Q: What does PBEsol+DMFT give for D022 VPd3 (I4/mmm) (+2% (001) biaxial strain)?
A: The largest lasting moment of a d shell in the paramagnet is 1.232 μB, the largest instantaneous moment of a d shell is 2.278 μB and the mass enhancement of the quasiparticles is 1.960.

Task: estimate the DFT-r2SCAN result for the Ca-Cu-Ga compound Ca2Cu3Ga (Cm).
Answer: volume 18.8 Å³/atom

Q: What does HISS+SOC give for BaO (baria) (P63/m)?
A: The theoretical band gap is 2.95 eV.
Experimentally, BaO (Fm-3m) has a band gap of 3.9 eV.

Task: estimate the DFT-PBEsol result for B2Al3N3P2 (R3m).
Answer: formation energy -0.53 eV/atom

Task: estimate the rVV10 result for ordered In0.25Ga0.75Te0.75Se0.25 (P3m1) (-0.75% (0001) biaxial strain).
Answer: lowest optical phonon at the zone centre (negative if imaginary) 16.59 cm⁻¹

Task: estimate the DFT-r2SCAN result for CsLiGeF6 (P312).
Answer: formation energy -2.97 eV/atom

Task: estimate the DFT-r2SCAN result for Pb5Mg2S5Se2 (R3m) (remark: without LO-TO splitting).
Answer: highest zone-center phonon 297 cm-1

Task: estimate the r²SCAN+D3(BJ)-ATM result for lanthanum lutetium vanadium oxide (LaLuV2O8) (I-4m2).
Answer: lowest optical phonon at the zone centre (negative if imaginary) 70.18 cm⁻¹, mean electronic relative permittivity 4.050, long-wavelength refractive index (mean over directions) 2.012 and birefringence (extraordinary less ordinary index) 0.188

Task: estimate the rigid-ion Morse (force field) result for magnesium zinc oxide (MgZn2O3) (I-4m2) (+2% (001) biaxial strain).
Answer: energy relative to the unstrained cell 1.846 meV/atom and mean in-plane stress, positive in tension 1.173 GPa

Q: What does MACE-MPA-0 (machine-learned potential) give for Ga4Al2PSb5 (P3m1) (remark: without LO-TO splitting)?
A: The highest zone-center phonon is 329 cm-1.

Q: What does DFT-PBEsol give for copper scandium gallium sulfide (Cu2ScGaS4) (I-4)?
A: The volume is 19.3 Å³/atom.

Q: What does DFT-r2SCAN give for vanadium palladium nitride (V2PdN) (P63/mmc) (lattice parameters set to Ti2PdN values)?
A: The resistivity from phonons at 300 K (in the basal plane) is 24.94 μΩ cm, the resistivity from phonons at 300 K (along c) is 39.08 μΩ cm, the electron-phonon coupling constant λ is 0.451 and the electrons' mean free path at 300 K is 3.854 nm.

Task: estimate the DFT-PBEsol result for HgIn4As4S (R3m) (on the lattice of HgIn4P4S) (remark: without LO-TO splitting).
Answer: highest zone-center phonon 335 cm-1

Task: estimate the DFT-PBEsol result for yttrium scandium indium nitride (YScInN3) (Imm2) (-0.5% (001) biaxial strain).
Answer: volume 12.6 Å³/atom

Task: estimate the DFT-PBEsol result for sodium calcium lutetium hydride (NaCaLuH6) (P-6) (at 5 gigapascals) (remark: without LO-TO splitting).
Answer: highest zone-center phonon 1303 cm-1

Q: What does r²SCAN+SOC give for La2YHf (Pmmm)?
A: The theoretical band gap is 0.00 eV.

Task: estimate the PET-OMAD-S (machine-learned potential) result for PbMg4TeS2Se2 (Cm).
Answer: transverse speed of sound in a polycrystal 2.475 km/s and elastic Debye temperature 291.9 K

Task: estimate the r²SCAN+D3(BJ) result for the Mg-Ru-Pd-In compound MgRuPdIn (F-43m) (-0.8% (111) biaxial strain).
Answer: density of states within about 0.2 eV of the Fermi level 0.381 states/eV per atom, mean Fermi velocity 6.139 10⁵ m/s, energy relative to the unstrained cell 2.011 meV/atom and mean in-plane stress, positive in tension -2.588 GPa

Q: What does HSE12+SOC give for ordered Zn0.5Hg0.5SnO3 (R3)?
A: The theoretical band gap is 2.60 eV.

Q: What does DFT-PBEsol give for HfCoGe2Si2 (R3m) (remark: without LO-TO splitting)?
A: The highest zone-center phonon is 427 cm-1.

Q: What does DFT-r2SCAN give for the Cd-Sn compound Cd7Sn3 (C2/m)?
A: The volume is 23.7 Å³/atom.

Task: estimate the DFT-PBEsol result for Mg3CdPd6Si2 (R3m).
Answer: transverse speed of sound in a polycrystal 2.793 km/s and elastic Debye temperature 370.4 K

Q: What does DFT-r2SCAN give for Zn2InNO2 (Cmc21) (lattice parameters set to Zn2GaNO2 values)?
A: The theoretical smallest direct gap is 0.793 eV.

Task: estimate the DFT-PBEsol result for barium lutetium oxide (Ba3Lu4O9) (R32) (+2% (0001) biaxial strain).
Answer: volume 16.4 Å³/atom
In the lab, unstrained Ba3Lu4O9 (R3) shows a volume of 16.24 Å³/atom (diffraction).

Q: What does DFT-PBEsol give for Li2RbPS4 (I-42m)?
A: The lowest optical phonon at the zone centre (negative if imaginary) is 65.37 cm⁻¹, the mean electronic relative permittivity is 4.217, the long-wavelength refractive index (mean over directions) is 2.054 and the birefringence (extraordinary less ordinary index) is 0.013.

Q: What does WC give for Hf6N2O (P-31m)?
A: The density of states within about 0.2 eV of the Fermi level is 0.653 states/eV per atom.

Q: What does DFT-r2SCAN give for MgScHf (I4mm) (remark: without LO-TO splitting)?
A: The highest zone-center phonon is 246 cm-1.

Task: estimate the DFT-HSE06 result for TiMoS2Se2 (P-6m2).
Answer: density of states within about 0.2 eV of the Fermi level 0.224 states/eV per atom

Task: estimate the DFT-r2SCAN result for Sr6Te3S2Se (C2).
Answer: static dielectric constant 12.4

Task: estimate the PET-OMAD-S (machine-learned potential) result for NbB4 (P63/mmc) (remark: without LO-TO splitting).
Answer: highest zone-center phonon 906 cm-1

Task: estimate the rMGGAC result for MgIn2Te4 (magnesium indium telluride) (P-42m) (remark: doubtful).
Answer: electron effective mass 0.22 m_e

Q: What does DFT-r2SCAN give for Mg2SO (Cmmm) (+5.4% shear, axes [010] and [100])?
A: The lowest optical phonon at the zone centre (negative if imaginary) is 65.24 cm⁻¹, the mean electronic relative permittivity is 3.431 and the long-wavelength refractive index (mean over directions) is 1.852.